DFT results

Within PBEsol, ZnMgO2 (R3m) is found to have a calculated smallest direct gap of 1.365 eV. Experiment gives ZnMgO2 (alloy, P63mc) a band gap of 4.5 eV (film).
Mo2WNbS8 (Pmm2) was studied in GFN1-xTB (tight binding), where its bulk modulus equals 55 GPa.
CrF2(010) (P21/c) (6.9 Å film) was studied in PBEsol, where its net magnetic moment equals 1.33 μB/atom.
Se_S^0 (site 2 of 4) in Mo3WS4Se4 (P3m1) (36-atom cell, from the pure elements) was studied in optB88-vdW (remark: doubtful: it includes the strain energy of another functional's geometry), where its formation energy equals 0.83 eV.